DFT results

- SiGe (P3m1, #156): WC cell volume per atom 21 Å3/atom
- SrPbHf<sub>2</sub>O<sub>6</sub> (Imm2, #44), +0.75% biaxial strain in the (100) plane: HSE06 strong-absorption edge at α = 10 × 10⁴ cm⁻¹ 5.107 eV, optical reflectivity at a wavelength of 589 nm 12.87 %, 589 nm refractive index 2.119, extinction coefficient k at 589 nm 0.000, 193 nm refractive index 2.930, extinction coefficient k at 193 nm 0.912
- InGeP (P63mc), -1.5% biaxial strain in the (11-20) plane: HSE06 N(E) within ~0.2 eV of E<sub>F</sub> 0.332 states/eV per atom
- SrPtGe<sub>3</sub> (I4mm, #107), -4.5% biaxial strain in the (001) plane: r2SCAN cell volume per atom 20 Å3/atom
- In<sub>5</sub>SbAs<sub>4</sub> (I4/mmm, #139): PET-OMat-S (machine-learned potential) (remark: without LO-TO splitting) ω<sub>max</sub>(Γ) 153 cm⁻¹
- SrCu<sub>2</sub>GeSe<sub>4</sub> (P3<sub>2</sub>21, #154): MS2 (remark: doubtful: it includes the strain energy of another functional's geometry) ΔE<sub>f</sub> -0.7 eV atom⁻¹
- TaTi<sub>2</sub>Si<sub>3</sub>C<sub>6</sub> (P3m1, #156): r2SCAN N(E) within ~0.4 eV of E<sub>F</sub> 0.239 states/eV per atom
- SrPdFeAs2 (F222): MS-B86bl (remark: doubtful: it includes the strain energy of another functional's geometry) ΔE<sub>f</sub> -0.7 eV atom⁻¹
- NbW<sub>2</sub>B<sub>6</sub> (R-3m, #166): rMS-RPBEl ΔE<sub>f</sub> -0.3 eV atom⁻¹
- Sr<sub>2</sub>Mo<sub>2</sub>CP<sub>2</sub> (C2/m, #12), -1% biaxial strain in the (100) plane: MGGAC N(E) within ~0.2 eV of E<sub>F</sub> 0.615 states/eV per atom
- RuZr<sub>5</sub>N<sub>5</sub> (C2/m, #12), +1.5% uniaxial strain along [100]: PBEsol N(E) within ~0.4 eV of E<sub>F</sub> 0.547 states/eV per atom, σ (uniaxial, tension positive) 3.196 GPa
- Mg2HfBiO6 (R3), +1.2% biaxial strain in the (0001) plane: PET-MAD-S 1.6 (machine-learned potential) strain energy E<sub>s</sub> 3.136 meV/atom, half-trace of the in-plane stress tensor (compression negative) 3.567 GPa
- Li2AgAsSeS3 (Cm): mBEEF computed minimum direct band gap 1.807 eV
- Mg<sub>2</sub>NiLi (Fm-3m, #225): HSE12s computed band-gap energy 0.0 eV
- Sn<sub>2</sub>STe (P4/mmm, #123): PBEsol crystal density 5.947 g/cm^3, nearest-neighbor distance averaged over all atoms 3.025 Å, a-axis lattice constant 4.278 Å, lattice constant c 6.059 Å, mean Sn-site bond distance (CN = 6) 3.026 Å
- Pt<sub>5</sub>PdS<sub>12</sub> (C2/m, #12), -0.8% uniaxial strain along [100]: r²SCAN+D3(BJ) computed band-gap energy 0.8 eV
- Pd<sub>2</sub>CuSn (P4/mmm, #123), at 2 GPa: SevenNet-l3i5 (machine-learned potential) (remark: without LO-TO splitting) ω<sub>max</sub>(Γ) 186 cm⁻¹
- Ti<sub>2</sub>Se (P6<sub>3</sub>/mmc, #194): r²SCAN+SOC cell volume per atom 18 Å3/atom [experiment: Ti2Se (Pnnm): volume = 16.46 Å³/atom (diffraction)]
- MgInBr<sub>3</sub> (Pnma, #62): LDA directional harmonic mean hole mass ⟨1/m<sub>h</sub>*⟩⁻¹ 0.768 m₀
- RbCaSbBr<sub>6</sub> (P312, #149): PBEsol effective mass of electrons 1.02 m₀
- Nb<sub>2</sub>Ir<sub>5</sub>Al (Pmmm, #47): PET-OMat-S (machine-learned potential) incompressibility 255 GPa
- Ga<sub>4</sub>AlBP<sub>4</sub>Sb<sub>2</sub> (Cm, #8), on the lattice of Ga4AlBAs4Sb2: r2SCAN directional harmonic mean hole mass ⟨1/m<sub>h</sub>*⟩⁻¹ 0.158 m₀
- Pt<sub>7</sub>Ag (Fm-3m, #225): PBEsol G<sub>Hill</sub> 81.40 GPa, VRH Young's modulus 221.6 GPa, second-order elastic constant C<sub>11</sub> 343.9 GPa, second-order elastic constant C<sub>12</sub> 227.1 GPa, second-order elastic constant C<sub>44</sub> 101.7 GPa, Poisson's ratio (Hill) 0.361
- TaTiNb<sub>5</sub>Pd (Immm, #71), +2.4% uniaxial strain along [100], other dimensions held: r2SCAN N(E) within ~0.2 eV of E<sub>F</sub> 1.320 states/eV per atom, strain energy E<sub>s</sub> 6.654 meV/atom, σ (uniaxial, tension positive) 5.238 GPa
- CoWP<sub>2</sub> (P6<sub>3</sub>/mmc, #194): PET-OMat-S (machine-learned potential) cell volume per atom 13 Å3/atom
- Fr<sub>2</sub>PtH<sub>4</sub> (I4/mmm, #139): r2SCAN incompressibility 13 GPa
- La<sub>4</sub>SnSbTe<sub>2</sub> (P2/m, #10): HSE06 lowest optical phonon frequency at Γ (imaginary shown as negative) 58.49 cm⁻¹
- TaMoCo<sub>8</sub>Al<sub>2</sub> (P3m1, #156): SevenNet-l3i5 (machine-learned potential) ΔE<sub>f</sub> -0.2 eV atom⁻¹
- ZrSc<sub>2</sub>Ti<sub>3</sub>Sn<sub>3</sub> (Amm2, #38): r2SCAN N(E) within ~0.2 eV of E<sub>F</sub> 1.087 states/eV per atom, G<sub>Hill</sub> 44.69 GPa, VRH Young's modulus 116.3 GPa, Poisson's ratio (Hill) 0.301, longitudinal sound velocity v<sub>l</sub> (polycrystalline) 5.147 km/s, transverse sound velocity v<sub>t</sub> of the polycrystalline aggregate 2.744 km/s
- monoclinic benzene (C6H6) (P21/c), +3% biaxial strain in the (001) plane, other dimensions held: r²SCAN+D3(BJ)-ATM strain energy E<sub>s</sub> 0.803 meV/atom, half-trace of the in-plane stress tensor (compression negative) 0.397 GPa
- Ag<sub>2</sub>Co<sub>2</sub>PtAl<sub>5</sub> (C2/m, #12): PET-OMat-S (machine-learned potential) (remark: without LO-TO splitting) ω<sub>max</sub>(Γ) 316 cm⁻¹
- Hf<sub>3</sub>Ta<sub>2</sub>TiN<sub>6</sub> (P3m1, #156): r2SCAN cell volume per atom 11 Å3/atom